- C15 HfZn2 (Fd-3m): revPBE lattice parameter along the a axis 7.404 Å [experiment: a = 7.32 Å (diffraction)]